Computed values

PET-MAD-S 1.6 (machine-learned potential) gives HfS$_2$ (Pbca) (remark: without LO-TO splitting) a highest zone-center phonon of 400 cm-1. Experiment gives HfS2 (1T, P-3m1) a highest zone-centre phonon of 337.4 cm⁻¹ (single crystal, 300 K, Raman scattering).
r²SCAN gives delafossite CuInO$_2$ (strained +1.2% in shear between [0001] and [1-100]) (remark: without LO-TO splitting) a highest zone-center phonon of 671 cm-1. When unstrained CuInO2 (3-layer polytype, R-3m) is measured, the highest zone-centre phonon is 678 cm⁻¹ (powder, Raman).
PBE0 predicts that zinc-blende Si$_{0.5}$Ge$_{0.5}$ (under uniaxial strain of +2.25% in the [110] direction, other dimensions fixed) has a calculated band gap of 1.63 eV. Experiment gives Si0.5Ge0.5 (alloy, amorphous) an optical gap of 1.45 eV (film, hydrogenated a-Si,Ge:H, about 50 at.% Ge, glow discharge, Tauc plot).
AM05 predicts that Ba2Zn4AlGaIn2 (Amm2) (remark: doubtful: it includes the strain energy of another functional's geometry) has a formation energy of -0.23 eV/atom.
SCAN+rVV10 gives Rh$_7$Co (Fm-3m) (remark: not the ground state) a magnetic moment of 0.44 μB/atom.
PET-OMAD-S (machine-learned potential) predicts that ZrNbAs (I4/mmm) (-1.6% equibiaxial strain in (001)) has a volume of 17.6 Å³/atom.
r²SCAN gives SnAlF5 (Immm) a volume of 14.8 Å³/atom.
PBEsol predicts that CuGaSiSe$_4$ (I-4) has a formation energy of -0.44 eV/atom.
r2SCAN+SOC gives Na4KH5 (R-3m) a formation energy of -0.26 eV/atom.
PBEsol gives SiP (I4mm) a resistivity from phonons at 300 K (in the basal plane) of 2.963 μΩ cm, a resistivity from phonons at 300 K (along c) of 23.32 μΩ cm, an electron-phonon coupling constant λ of 0.292 and an electrons' mean free path at 300 K of 25.93 nm.
PBEsol predicts that BaSrSn2Se4 (P2/m) (remark: doubtful) has a mean electronic relative permittivity of 9.698 and a long-wavelength refractive index (mean over directions) of 3.114.
AM05 predicts that Pd$_5$PtGe$_3$ (Amm2) has a density of states within about 0.4 eV of the Fermi level of 0.244 states/eV per atom.
HISS gives ordered PbSe$_{0.5}$Te$_{0.5}$ (P3m1) (at 0.5 gigapascals) a calculated band gap of 1.34 eV. In experiments on PbSe0.5Te0.5 (alloy, Fm-3m) at ambient pressure, the band gap is 0.3 eV (300 K, optical gap).
MACE-MPA-0 (machine-learned potential) predicts that CaMgAu$_2$Al (I-4m2) has a shear modulus (Hill average) of 16.42 GPa, a Young's modulus (Hill average) of 45.13 GPa, an elastic constant C11 of 66.54 GPa, an elastic constant C12 of 52.33 GPa, an elastic constant C13 of 53.41 GPa and an elastic constant C33 of 98.12 GPa.
PBEsol gives Ga (Cmcm) a volume of 18.2 Å³/atom. In experiments on Ga (Cmcm), the volume is 18.68 Å³/atom (257 K, diffraction).
vdW-DF3-opt1 gives kiddcreekite Cu$_6$SnWS$_8$ a volume of 19.4 Å³/atom.
TM predicts that PtAg5 (P-62m) has a density of states within about 0.2 eV of the Fermi level of 0.317 states/eV per atom.
r2SCAN+rVV10 gives Cs$_2$SrMnBr$_6$ (P-3m1) (remark: doubtful) a hole mass (harmonic mean over directions) of 1.929 m_e.
HSE03 predicts that Pd$_2$AgZn (P4/mmm) has an elastic constant C13 of 119.8 GPa, an elastic constant C33 of 146.9 GPa, an elastic constant C44 of 75.13 GPa, a Poisson's ratio (Hill average) of 0.346, a longitudinal speed of sound in a polycrystal of 4.225 km/s and a transverse speed of sound in a polycrystal of 2.048 km/s.
HISS gives TiNiCuSi$_2$ (I-4m2) (in the unit cell of ZrNiCuSi$_2$) a lowest optical phonon at the zone centre (negative if imaginary) of 139.4 cm⁻¹.
optB88-vdW gives Ca$_3$Sn$_2$GeTe$_6$ (P1) (remark: doubtful) an electron effective mass of 0.24 m_e.
HSE06 gives Cs$_2$PoI$_6$ (I4/m) (+3% equibiaxial strain in (001)) a calculated smallest direct gap of 2.323 eV.
DD-r2SCANH gives Ga2AlBN4 (P-42m) (-0.75% biaxial strain in the (001) plane) a calculated band gap of 4.80 eV.
PBEsol gives ZrTi2Ni3Si3 (P3m1) (+3% biaxial strain in the (0001) plane) (remark: without LO-TO splitting) a highest zone-center phonon of 358 cm-1.